- tetragonal Ge2Si [I4/mmm]: rev-vdW-DF2 mean Fermi velocity 11.02 10⁵ m/s
- TiHfCN [R3m]: MS2 density of states within about 0.2 eV of the Fermi level 0.274 states/eV per atom, mean Fermi velocity 7.109 10⁵ m/s
- Sn3Ge3N8 [Imm2]: DFT-PBE calculated smallest direct gap 0.515 eV
- trigonal Al3AsBiSb [P3m1]: DFT (LDA) volume 27.1 Å³ per atom
- trigonal ordered Ga0.5Al0.5As [P3m1]: DFT-PBE volume 23.7 Å³ per atom
- SrSn2Si2 [P-3m1], +1.5% uniaxial strain along [0001]: DFT (LDA) (remark: doubtful) density of states within about 0.2 eV of the Fermi level 0.265 states/eV per atom
- cubic ClO4Tl [F-43m]: PET-OMAD-S (machine-learned potential) volume 18.0 Å³ per atom [expt.: volume 18.36 Å³/atom (diffraction)]
- cubic Co4TaW [F-43m]: MACE-MPA-0 (machine-learned potential) shear modulus (Hill average) 89.98 GPa, Young's modulus (Hill average) 240.4 GPa, elastic constant C11 357.5 GPa, elastic constant C12 187.3 GPa, elastic constant C44 93.40 GPa
- hexagonal CGa2Ge [P6_3/mmc]: DFT-PBEsol density of states within about 0.2 eV of the Fermi level 0.220 states/eV per atom
- monoclinic AlIn2N4Y [P2/m]: PET-OMAD-S (machine-learned potential) lowest optical phonon at the zone centre (negative if imaginary) -110.8 cm⁻¹
- GeSiN2O [P21], -0.75% biaxial strain in the (100) plane: DFT-PBE energy relative to the unstrained cell 1.331 meV/atom, mean in-plane stress, positive in tension -1.692 GPa
- monoclinic Pb3Si3Sn2 [Pm], 3 GPa: PW91 density of states within about 0.2 eV of the Fermi level 0.378 states/eV per atom